Relaxed structures from a DFT study of α-Ga2O3 (R-3c) with H on 1.04% of the O sites (6.5×10²⁰ cm⁻³); periodic array of neutral dopants, at the undoped r2SCAN lattice

They can include metastable forms, forms that only their symmetry keeps from distorting, and reference structures, such as a clean host or a free molecule. Many lattices were held, and may come from another functional.

A doped cell (64 Ga, 1 H and 95 O atoms), relaxed in r2SCAN on the undoped crystal's lattice:
160
Lattice="9.971 5.7568 4.4812 -9.971 5.7568 4.4812 0 -11.5135 4.4812" pbc="T T T"
Ga 0.002 -0.001 1.944
Ga -0.001 -2.881 2.538
Ga -2.509 1.436 2.547
Ga 2.504 1.442 2.56
O -0.755 1.315 3.344
O -0.698 -7.375 3.354
O -0.973 -4.33 3.36
O -3.242 -3.015 3.36
O 1.734 -3.019 3.364
O -0.756 -1.308 3.357
O 4.225 -1.306 3.362
O -3.474 -0.007 3.359
O 1.509 0.004 3.351
O 4.236 1.315 3.365
O -3.255 3.01 3.371
O 1.734 3.007 3.355
O -5.972 4.321 3.365
Ga 0.015 -5.764 4.18
Ga -2.49 -1.445 4.184
Ga 2.489 -1.443 4.186
Ga -4.992 2.877 4.187
Ga -0.003 2.879 4.188
Ga 4.993 2.884 4.188
Ga -2.484 -4.323 4.778
Ga 2.498 -4.319 4.78
Ga -4.981 -0.001 4.772
Ga -0.002 0 4.777
Ga 4.979 0.003 4.782
Ga -7.478 4.315 4.778
Ga -2.499 4.317 4.785
Ga 2.492 4.315 4.778
Ga 7.483 4.318 4.778
Ga -0.102 -8.642 4.861
O 0.98 -10.044 5.565
O -1.796 -8.76 5.619
O 0.776 -7.108 5.553
O -1.502 -5.778 5.592
O 3.471 -5.762 5.599
O -4.223 -4.451 5.604
O 0.759 -4.466 5.6
O 5.73 -4.448 5.598
O -1.732 -2.753 5.6
O -6.717 -2.749 5.608
O 3.244 -2.748 5.602
O -4.002 -1.441 5.599
O 0.98 -1.44 5.599
O 5.958 -1.434 5.604
O -6.727 -0.134 5.591
O -1.737 -0.128 5.6
O 3.241 -0.128 5.603
O 8.242 -0.144 5.618
O -9.212 1.564 5.603
O -4.235 1.566 5.599
O 0.754 1.569 5.6
O 5.746 1.568 5.604
O -6.5 2.878 5.601
O -1.512 2.878 5.601
O 3.474 2.878 5.601
O 8.464 2.878 5.601
O -9.212 4.192 5.6
O -4.235 4.19 5.604
O 0.754 4.188 5.603
O 5.746 4.189 5.599
O -6.727 5.891 5.612
O -1.737 5.885 5.603
O 3.241 5.885 5.6
O 8.242 5.901 5.585
O -4.002 7.198 5.604
O 0.98 7.197 5.604
O 5.958 7.19 5.599
Ga -2.519 -7.178 6.448
Ga 2.495 -7.197 6.429
Ga -4.97 -2.883 6.424
Ga 0.004 -2.883 6.424
Ga 4.979 -2.876 6.423
Ga -7.478 1.442 6.425
Ga -2.499 1.44 6.418
Ga 2.492 1.442 6.425
Ga 7.483 1.439 6.425
Ga -4.981 5.758 6.431
Ga -0.002 5.757 6.426
Ga 4.979 5.754 6.421
Ga -4.993 -5.756 7.018
Ga -0.007 -5.752 7.02
Ga 4.984 -5.756 7.015
Ga -7.447 -1.43 6.975
Ga -2.489 -1.441 7.014
Ga 2.49 -1.435 7.02
Ga 7.465 -1.432 7.021
Ga -4.992 2.88 7.016
Ga -0.003 2.877 7.015
Ga 4.993 2.873 7.015
Ga -2.49 7.201 7.019
Ga 2.489 7.199 7.017
O -0.979 -7.198 7.833
O 4.005 -7.197 7.839
O -8.225 -5.856 7.849
O -3.253 -5.883 7.846
O 1.731 -5.893 7.831
O 6.729 -5.881 7.833
O -5.74 -4.185 7.845
O -0.757 -4.187 7.84
O 4.229 -4.188 7.841
H -8.183 -2.878 7.842
O -3.472 -2.878 7.842
O 1.509 -2.878 7.842
O 6.506 -2.878 7.842
O -5.74 -1.572 7.839
O -0.757 -1.57 7.844
O 4.229 -1.569 7.843
O -8.225 0.099 7.835
O -3.253 0.126 7.839
O -5.972 1.435 7.838
O 4.005 1.44 7.845
O -3.255 2.747 7.832
O 1.734 2.75 7.848
O 4.236 4.442 7.838
O -3.474 5.763 7.844
O -0.756 7.065 7.846
O 4.225 7.063 7.841
O -3.242 8.772 7.843
O 1.734 8.776 7.839
O 1.731 0.137 7.853
O 6.729 0.124 7.851
O -0.979 1.441 7.852
O -0.755 4.442 7.859
O 1.509 5.753 7.852
Ga 2.504 4.315 8.643
Ga -7.447 -4.327 8.709
Ga -2.489 -4.316 8.67
Ga 2.49 -4.321 8.664
Ga 7.465 -4.324 8.663
Ga -4.993 -0.001 8.666
Ga -0.007 -0.005 8.664
Ga 4.984 -0.001 8.669
Ga -2.509 4.321 8.656
Ga -0.001 8.638 8.665
Ga -2.519 1.421 9.236
Ga -4.97 -2.874 9.26
Ga 0.004 -2.874 9.26
Ga 4.979 -2.88 9.261
Ga 2.495 1.441 9.255
Ga 0.002 5.757 9.259
O -6.717 -3.008 10.076
O -1.732 -3.004 10.084
O 3.244 -3.008 10.083
O -4.223 -1.306 10.081
O 0.759 -1.291 10.084
O 5.73 -1.309 10.087
O -1.502 0.021 10.092
O 3.471 0.006 10.085
O 0.776 1.352 10.131
O -1.796 3.003 10.065
O 0.98 4.287 10.119
Ga -0.102 2.885 10.823
Ga -2.484 -1.433 10.906
Ga 2.498 -1.438 10.904
Ga 0.015 0.008 11.505
O -0.973 -1.426 12.324
O -0.698 1.618 12.33
